DFT results

Calculations on C18H26N2O20Yb2 (#2) with r2SCAN+rVV10 yield a compression modulus of 18 GPa. Calculations on the yttrium iridium oxide Y6Ir2O (#14) with r²SCAN yield a compression modulus of 76 GPa. Calculations on ordered Mg2Sn0.75Ge0.25 (#221) with r²SCAN yield a compression modulus of 48 GPa. With r2SCAN+U, we obtain for the barium iron uranium oxide Ba2FeUO6 (#225) a compression modulus of 146 GPa. With r²SCAN, we obtain for intermetallic Sc2CoCu (#123) a compression modulus of 94 GPa. Calculations on AgGaTe2 (silver gallium telluride) (#14) with r2SCAN+rVV10 yield a compression modulus of 44 GPa. Experiment gives AgGaTe2 (I-42d) a bulk modulus of 41.2 GPa (by x-ray diffraction under pressure, on a powder). Calculations on La3ZnAl2 (P-3m1) with r²SCAN yield a compression modulus of 49 GPa. With r²SCAN, we obtain for the platinum scandium oxide Pt2Sc2O7 (#227) a compression modulus of 226 GPa. With r2SCAN+rVV10, we obtain for the lead scandium indium bromide PbScInBr6 (#149) a compression modulus of 19 GPa. With r²SCAN, we obtain for ZrNi5Si (P4/mmm) a compression modulus of 186 GPa. With r2SCAN+rVV10, we obtain for pyrite-type CdSe2 a compression modulus of 60 GPa. With r2SCAN+U, we obtain for the titanium tantalum vanadium oxide TiTaVO6 (#102) a compression modulus of 233 GPa.